DFT results

- Na3V6N11 in P4bm, +2.4% biaxial strain in the (100) plane: DFT-r2SCAN cell volume per atom 14 A^3/atom
- Li3Fe4SbO8 in C2/m, monoclinic: PBE+U cell volume per atom 10 A^3/atom
- K2NiF4-type Sr2VO4: PET-OMat-S (machine-learned potential) cell volume per atom 14 A^3/atom [expt.: volume 13.22 Å³/atom (diffraction)]
- MnCo6Pt in P4/mmm, tetragonal: PET-OMat-S (machine-learned potential) cell volume per atom 12 A^3/atom
- Ge2Si in C2/m, monoclinic, +0.5% equibiaxial strain in (001): DFT-PBEsol cell volume per atom 22 A^3/atom
- SiSn in P63mc, hexagonal, +1% equibiaxial strain in (0001): DFT (LDA) cell volume per atom 27 A^3/atom
- In2AlAs3 in I-4m2: MACE-MPA-0 (machine-learned potential) cell volume per atom 27 A^3/atom
- InGa4BN6 in Cm, monoclinic: DFT-PBEsol cell volume per atom 11 A^3/atom
- TiTa in P3m1, trigonal, at 3 GPa: EAM (force field) cell volume per atom 17 A^3/atom
- ScInO3 in P63/mmc, hexagonal, at 9 GPa: DFT-PBE cell volume per atom 13 A^3/atom
- VO2F in P4/mmm: DFT-PBEsol cell volume per atom 13 A^3/atom
- Au3In in Pmmn, +2.4% uniaxial strain along [100]: PET-MAD-S 1.6 (machine-learned potential) cell volume per atom 19 A^3/atom [expt.: unstrained Au3In (Pmmn): volume 17.98 Å³/atom (diffraction)]
- beta-lithium phosphate in Pmn21, orthorhombic, +2.4% strain applied along the [001] axis: MACE-MPA-0 (machine-learned potential) cell volume per atom 10 A^3/atom [expt.: unstrained Li3PO4 (Pmn21): volume 9.72 Å³/atom (diffraction)]
- AlGaCO in R3m, rhombohedral, at 20 GPa: RPBE cell volume per atom 11 A^3/atom
- InGaAlSb3 in P3m1, trigonal: PET-OMat-S (machine-learned potential) cell volume per atom 32 A^3/atom
- WV3O8 in Cmmm, orthorhombic: CHGNet 0.3.0 (machine-learned potential) cell volume per atom 11 A^3/atom